With r2SCAN+U, we obtain for Li5V3Te7O30 in No. 1 a volume per atom of 12.4 Å3/atom.

Calculations on Co3O4 in P63mc with r²SCAN yield a volume per atom of 9.2 Å3/atom. Experimentally, Co3O4 (Fd-3m) has a volume of 9.43 Å³/atom (296 K, diffraction).

Calculations on La4NiSnSb3 in Immm with r²SCAN yield a magnetic moment per atom of 0.00 μB per atom.

With r²SCAN, we obtain for YIrGa2 in No. 194 an E_f of -0.79 eV per atom.

With r²SCAN, we obtain for BAsO3 in No. 146 a calculated bandgap energy of 5.15 eV.

With GGA-PBE, we obtain for LaCuOSe in No. 129 a calculated E_g (direct) of 1.50 eV. As measured, it has a band gap of 2.82 eV (tetragonal, direct).

Calculations on SrAgTeF in No. 129 with r2SCANh yield a calculated E_g (direct) of 2.39 eV, a calculated density of 6.26 g/cm3 and an E_hull (compound itself excluded from the hull) of -21 meV atom⁻¹.

Calculations on RbOH in Cmc21 with r²SCAN yield a volume per atom of 15.7 Å3/atom.

Calculations on LaYCo6Ni4 in No. 191 (double counting: fixed, kelvin: 600) with PBEsol+DMFT at 600 K with a fixed double counting, paramagnetic yield a paramagnetic DMFT band gap of 0.0 eV, a DMFT mass renormalization of 2.2, a DMFT electronic specific heat coefficient per formula unit of 169.3 mJ/(mol K²), a maximum persistent local moment μ_loc (one Cartesian component, paramagnetic DMFT) of 0.8 Bohr magnetons and a largest equal-time local moment along one axis in DMFT of 1.61 Bohr magnetons.

With r²SCAN, we obtain for MgAu4Sn5 in Cm a volume per atom of 23.5 Å3/atom.

Calculations on BaAlBO4 in No. 158 with r²SCAN yield a magnetic moment per atom of 0.00 μB per atom.

With r²SCAN, we obtain for BaNiCrS3 in No. 63 a calculated density of 4.78 g/cm3, an E_hull (compound itself excluded from the hull) of 73 meV atom⁻¹, an E_coh of 4.46 eV per atom and an electronic density of states at the Fermi level N(E_F) of 0.38 per eV per atom.